Q: What does r2SCAN meta-GGA give for WO3 (space group Pbcm) (-0.75% uniaxial strain along [100])?
A: The calculated bandgap energy is 1.75 eV.
In experiments on unstrained WO3 (P21/c), the band gap is 2.8 eV (approximate).

Q: What does N12-SX give for SnPb7Si4 (space group P1)?
A: The calculated bandgap energy is 0.00 eV.

Task: estimate the HSE06 hybrid DFT result for rhombohedral Al4PAs2Sb (space group R3m, rhombohedral) (uniaxially strained by +3% along [0001]).
Answer: calculated bandgap energy 0.91 eV

Task: estimate the optB88-vdW result for Ge6SiC (space group Pm).
Answer: calculated bandgap energy 0.00 eV

Q: What does GW (G0W0@HSE06) give for tetragonal CuCaTeF (space group P4/nmm, tetragonal) (under biaxial strain of +1.5% in the (001) plane)?
A: The calculated bandgap energy is 2.78 eV.

Q: What does evGW0@r2SCAN give for tetragonal SnBe2SiAs4 (space group I-4, tetragonal)?
A: The calculated bandgap energy is 1.39 eV.

Q: What does HSE06 hybrid DFT give for Be3CdZn2S6 (space group P3m1)?
A: The calculated bandgap energy is 3.02 eV.

Q: What does HLE17 give for orthorhombic AlGaIn3P5 (space group Imm2, orthorhombic)?
A: The calculated bandgap energy is 1.47 eV.

Q: What does HSE06 hybrid DFT give for BeCdZn4S2TeSe3 (space group P1)?
A: The calculated bandgap energy is 2.41 eV.

Q: What does DFT-LDA give for LaScO3 (space group P-6m2)?
A: The calculated bandgap energy is 1.13 eV.
In experiments on LaScO3 (Pnma), the band gap is 6.0 eV (onset of optical conductivity).

Q: What does HSE06 hybrid DFT give for trigonal ZrCdSeO6 (space group P312, trigonal)?
A: The calculated bandgap energy is 3.12 eV.

Task: estimate the TM result for MnAu5 (space group P-62m) (at 3 GPa).
Answer: calculated bandgap energy 0.00 eV